Calculated properties

copper zinc tin selenide in I-42m, tetragonal; DFT-r2SCAN; compression modulus 64 GPa
CoNiAl2 in P4/mmm, tetragonal; DFT-r2SCAN; net magnetic moment μ 0.18 Bohr magnetons per atom
Hf3Se2 in P6_3/mmc, hexagonal, (10-11) surface; r²SCAN+D4; specific surface energy 1.77 J m⁻²
LiAlGeTe4 in I-4, tetragonal; r²SCAN+rVV10; mass per unit volume 4.72 g cm⁻³; formation energy ΔE_cp relative to the most competing phases 17 meV atom⁻¹; cohesive energy (E_coh) 3.25 eV atom⁻¹
low quartz (silicon(IV) oxide); DFT-r2SCAN; mean atomic volume 12.6 Å^3/atom; vs measured: volume = 12.55 Å³/atom (diffraction)
BaMg2(PO4)2 in P-3, trigonal; DD-r²SCANH with spin-orbit coupling; minimum direct energy gap less the fundamental gap with the dielectric-dependent hybrid DD-r²SCANH 0.00 eV
Mn4FeGe3 in P-31m; DFT-r2SCAN; compression modulus 108 GPa
nickel(II) selenate in Cmcm, orthorhombic; DFT-r2SCAN; mass per unit volume 4.82 g cm⁻³; formation energy ΔE_cp relative to the most competing phases -47 meV atom⁻¹; cohesive energy (E_coh) 3.97 eV atom⁻¹; vs measured: density = 4.808 g/cm³ (NiSO4 type, 298 K, X-ray density, X-ray powder diffraction)
Mg2CdTe3 in Cmc2_1, orthorhombic; r²SCAN+rVV10; mean atomic volume 33.8 Å^3/atom
Sm3WO7 in C222_1, orthorhombic; DFT-r2SCAN; formation enthalpy -3.32 eV atom⁻¹
stannite Cu2ZnSiTe4 in I-42m, (001) surface; HSE06, as a correction to r²SCAN+rVV10 (remark: about 0.3 eV more on a face of like energy); HSE06-calculated ionization energy (IE) 4.78 eV; EA (HSE06, most stable surface) 3.75 eV
La6UO12 in R-3; DFT-r2SCAN; lowest formation energy of an A_B + B_A antisite defect pair 1.53 eV